Calculated properties

Calculations on AgAl<sub>2</sub>NiTi<sub>2</sub> [P-6m2, No. 187] with EAM (force field) yield a wavenumber of the lowest-lying optical phonon at the Brillouin zone centre (negative if imaginary) of -32.24 1/cm.

Calculations on AgCsMgS<sub>2</sub> [Cmme, No. 67] (-3% biaxial strain in the (010) plane) with HISS+SOC yield a wavenumber of the lowest-lying optical phonon at the Brillouin zone centre (negative if imaginary) of 28.93 1/cm.

With HISS, we obtain for Ta<sub>2</sub>Zr<sub>5</sub> [I4/mmm, No. 139] a wavenumber of the lowest-lying optical phonon at the Brillouin zone centre (negative if imaginary) of 59.12 1/cm.

With r2SCAN meta-GGA, we obtain for O<sub>2</sub>Sb<sub>2</sub>Se [I4/mmm, No. 139] a wavenumber of the lowest-lying optical phonon at the Brillouin zone centre (negative if imaginary) of -109.8 1/cm.

Calculations on M-type LuTaO4 [C2/c] (-2.4% biaxial strain in the (001) plane) with DFT (PBEsol) yield a wavenumber of the lowest-lying optical phonon at the Brillouin zone centre (negative if imaginary) of 112.8 1/cm, a relative permittivity ε<sub>r</sub> (electronic contribution, averaged over directions) of 4.901 and a n<sub>avg</sub> (long-wavelength limit, mean over directions) of 2.214. When unstrained LuTaO4 (M'-type fergusonite, P2/a, P2/c) is measured, the electronic permittivity is 4.18 (ceramic, 300 K, infrared reflectivity fit).

Calculations on LaPt<sub>2</sub>Sc [Amm2, No. 38] with PET-MAD-S 1.6 (machine-learned potential) yield a wavenumber of the lowest-lying optical phonon at the Brillouin zone centre (negative if imaginary) of 54.33 1/cm.

With HSEsol, we obtain for CuInPt<sub>2</sub> [Fm-3m, No. 225] a wavenumber of the lowest-lying optical phonon at the Brillouin zone centre (negative if imaginary) of 98.16 1/cm.

With r2SCAN meta-GGA, we obtain for HI<sub>2</sub>K [I4/mcm, No. 140] (+3% biaxial strain in the (001) plane) a wavenumber of the lowest-lying optical phonon at the Brillouin zone centre (negative if imaginary) of 28.04 1/cm, a relative permittivity ε<sub>r</sub> (electronic contribution, averaged over directions) of 3.235, a n<sub>avg</sub> (long-wavelength limit, mean over directions) of 1.799 and a birefringence Δn (n<sub>e</sub> − n<sub>o</sub>) of -0.248.

With r2SCAN+D3(BJ), we obtain for BiGaS<sub>6</sub>Sb<sub>2</sub> [R3m, No. 160] (on the lattice of BiInSb2S6) a wavenumber of the lowest-lying optical phonon at the Brillouin zone centre (negative if imaginary) of -54.26 1/cm.

With MACE-MPA-0 (machine-learned potential), we obtain for Y2ScInN4 [Pmmm] a wavenumber of the lowest-lying optical phonon at the Brillouin zone centre (negative if imaginary) of -98.00 1/cm.

Calculations on delafossite copper indium oxide (+1% uniaxial strain along [0001]) with DFT (PBEsol) yield a wavenumber of the lowest-lying optical phonon at the Brillouin zone centre (negative if imaginary) of 124.9 1/cm, a κ<sub>l</sub>,avg (300 K) of 29.14 W m⁻¹ K⁻¹, a κ<sub>L</sub> perpendicular to c at 300 K of 24.47 W m⁻¹ K⁻¹, a c-axis lattice thermal conductivity at 300 K of 38.49 W m⁻¹ K⁻¹ and a direction-averaged lattice contribution to the thermal conductivity at 300 K with every element isotopically pure of 29.80 W m⁻¹ K⁻¹.

Calculations on LiNaTe [F-43m, No. 216] with SevenNet-0 (machine-learned potential) yield a wavenumber of the lowest-lying optical phonon at the Brillouin zone centre (negative if imaginary) of 142.3 1/cm.

Calculations on Ga<sub>3</sub>NiPt<sub>2</sub>Y<sub>3</sub> [P-62m, No. 189] with DFT (PBEsol) yield a wavenumber of the lowest-lying optical phonon at the Brillouin zone centre (negative if imaginary) of 85.47 1/cm.

Calculations on ordered Ge<sub>0.125</sub>Si<sub>0.875</sub> [P3m1, No. 156] with r2SCAN meta-GGA yield a wavenumber of the lowest-lying optical phonon at the Brillouin zone centre (negative if imaginary) of 78.85 1/cm, a κ<sub>l</sub>,avg (300 K) of 71.94 W m⁻¹ K⁻¹, a κ<sub>L</sub> perpendicular to c at 300 K of 86.23 W m⁻¹ K⁻¹, a c-axis lattice thermal conductivity at 300 K of 43.35 W m⁻¹ K⁻¹ and a direction-averaged lattice contribution to the thermal conductivity at 300 K with every element isotopically pure of 80.22 W m⁻¹ K⁻¹.

Calculations on CdO<sub>6</sub>Zn<sub>5</sub> [Pmm2, No. 25] with DFT (PBEsol) yield a wavenumber of the lowest-lying optical phonon at the Brillouin zone centre (negative if imaginary) of 51.19 1/cm, a κ<sub>l</sub>,avg (300 K) of 15.56 W m⁻¹ K⁻¹ and a direction-averaged lattice contribution to the thermal conductivity at 300 K with every element isotopically pure of 16.55 W m⁻¹ K⁻¹.

Calculations on Cl<sub>6</sub>CsNa<sub>2</sub>Rh [R-3, No. 148] (at 2 GPa) with DFT (PBEsol) yield a wavenumber of the lowest-lying optical phonon at the Brillouin zone centre (negative if imaginary) of 50.87 1/cm, a relative permittivity ε<sub>r</sub> (electronic contribution, averaged over directions) of 3.060, a n<sub>avg</sub> (long-wavelength limit, mean over directions) of 1.749 and a birefringence Δn (n<sub>e</sub> − n<sub>o</sub>) of -0.066.

With DFT (PBEsol), we obtain for Ca<sub>4</sub>F<sub>4</sub>STe [C2/m, No. 12] a wavenumber of the lowest-lying optical phonon at the Brillouin zone centre (negative if imaginary) of 56.09 1/cm, a relative permittivity ε<sub>r</sub> (electronic contribution, averaged over directions) of 3.803 and a n<sub>avg</sub> (long-wavelength limit, mean over directions) of 1.950.

Calculations on Ca2ZnO3 [P21/m] with HSE06 hybrid DFT yield a wavenumber of the lowest-lying optical phonon at the Brillouin zone centre (negative if imaginary) of 34.99 1/cm.

Calculations on ordered PbSbO<sub>2</sub>Br<sub>0.5</sub>Cl<sub>0.5</sub> [Amm2, No. 38] (+1.6% uniaxial strain along [001], other dimensions held) with DFT (PBEsol) yield a wavenumber of the lowest-lying optical phonon at the Brillouin zone centre (negative if imaginary) of 57.70 1/cm, a relative permittivity ε<sub>r</sub> (electronic contribution, averaged over directions) of 6.086 and a n<sub>avg</sub> (long-wavelength limit, mean over directions) of 2.467.

Calculations on CuGaIrPd [F-43m, No. 216] (at 5 GPa) with HSE06 hybrid DFT yield a wavenumber of the lowest-lying optical phonon at the Brillouin zone centre (negative if imaginary) of 160.3 1/cm.

With DFT-LDA, we obtain for CuO [P42/mmc] a wavenumber of the lowest-lying optical phonon at the Brillouin zone centre (negative if imaginary) of 181.0 1/cm.

Calculations on PSSc [P4/nmm, No. 129] (on the lattice of ScAsS) with DFT (PBEsol) (remark: doubtful) yield a wavenumber of the lowest-lying optical phonon at the Brillouin zone centre (negative if imaginary) of -356.3 1/cm.

Calculations on rhombohedral barium titanate with r2SCAN meta-GGA yield a wavenumber of the lowest-lying optical phonon at the Brillouin zone centre (negative if imaginary) of 170.5 1/cm, a κ<sub>l</sub>,avg (300 K) of 7.798 W m⁻¹ K⁻¹, a κ<sub>L</sub> perpendicular to c at 300 K of 7.932 W m⁻¹ K⁻¹, a c-axis lattice thermal conductivity at 300 K of 7.528 W m⁻¹ K⁻¹ and a direction-averaged lattice contribution to the thermal conductivity at 300 K with every element isotopically pure of 7.830 W m⁻¹ K⁻¹. When BaTiO3 (P4mm) is measured, the thermal conductivity is 6.2 W/(m K) (300 K), the thermal conductivity is 5.5 W/(m K) (in the basal plane, 300 K, steady state) and the thermal conductivity is 2.6 W/(m K) (single crystal, along c, 295 K, frequency-domain thermoreflectance).

Calculations on GaHfMgZn [Pmmm, No. 47] (+2.25% biaxial strain in the (010) plane, other dimensions held) with HSE06 hybrid DFT yield a wavenumber of the lowest-lying optical phonon at the Brillouin zone centre (negative if imaginary) of 115.2 1/cm.